DFT results

| Compound | Symmetry | System | Method | Remark | Result | lab value |
|---|---|---|---|---|---|---|
| LaRu2SiAs | I4mm | at 2 GPa | HISS+SOC | - | electronic density of states near the Fermi level (within about 0.2 eV) 0.304 states/eV per atom | - |
| Mo$_{3}$SnS$_{6}$Se$_{2}$ | P3m1, No. 156 | - | HISS+SOC | doubtful | calculated VBM–CBM gap 0.27 eV | - |
| CaZrCl$_{6}$ | Fm-3m, No. 225 | - | G0W0+BSE | - | binding energy of the lowest Q = 0 exciton 1.971 eV; energy of the first bright exciton 5.295 eV; refractive index at 589 nm including excitonic effects 1.695 | - |
| Ca$_{2}$BiBr | R-3m, No. 166 | - | PET-MAD-S 1.6 (machine-learned potential) | - | bulk modulus K 28 GPa | - |
| Li2TlGaSe4 | I-4 | - | SOGGA | - | calculated lowest direct band-gap energy E$_{dir}$ 1.285 eV | - |
| Mn3V2O8 | P-1 | on the lattice of Zn3V2O8 | vdW-DF-cx | - | highest spin moment of any atom 4.375 μ_B | unstrained Mn3V2O8 (Cmce): ordered moment = 4 μB (for Mn, 3.04 K, neutron powder diffraction) |
| NaLi$_{2}$BiI$_{6}$ | R3, No. 146 | (0001) plane strained biaxially by +1.5% | DFT (r2SCAN) | - | ε$_{s}$ 15.5 | - |
| cubic Na3Sb | Fm-3m | +1% uniaxial strain along [001] | DFT (PBEsol) | without LO-TO splitting | highest Γ-point phonon frequency 168 cm^-1 | - |
| AuNiSb | F-43m, No. 216 | - | hybrid DFT (HSE06) | - | lowest optical phonon frequency at Γ (imaginary shown as negative) 114.5 cm^-1 | - |
| Li$_{2}$TaNbO$_{6}$ | Amm2, No. 38 | (001) plane strained biaxially by +0.5% | DFT (r2SCAN) | - | average volume per atom 14.0 Å³ per atom | - |
| carobbiite (KF) | - | +1.6% (111) biaxial strain, out-of-plane dimension fixed | DFT (r2SCAN) | - | strain energy E$_{s}$ 1.470 meV per atom; mean biaxial stress (tension positive) 1.192 GPa | - |
| LaMnPb | P4/nmm, No. 129 | - | DFT (LDA) | not the ground state | magnetic moment per atom 1.20 μ_B/atom | - |
| In6P3As2Sb | P-4m2 | - | hybrid DFT (HSE06) | - | calculated VBM–CBM gap 0.60 eV | - |
| Fe$_{3}$Ni$_{3}$SbAs$_{2}$ | P-62m, No. 189 | - | PBEsol+SOC | not the ground state; doubtful: it includes the strain energy of another functional's geometry | energy of mixing ΔE$_{mix}$ (reference states: FeNiAs and FeNiSb, both in space group P-62m) 20.27 meV per atom | - |
| InAlN$_{2}$ | P3m1, No. 156 | pressurized to 2.5 GPa | DFT (r2SCAN) | - | volume change -1.436 % | - |
| IrCd$_{2}$ | Fm-3m, No. 225 | - | PET-OMAD-S (machine-learned potential) | - | ΔH$_{f}$ 0.33 eV per atom | - |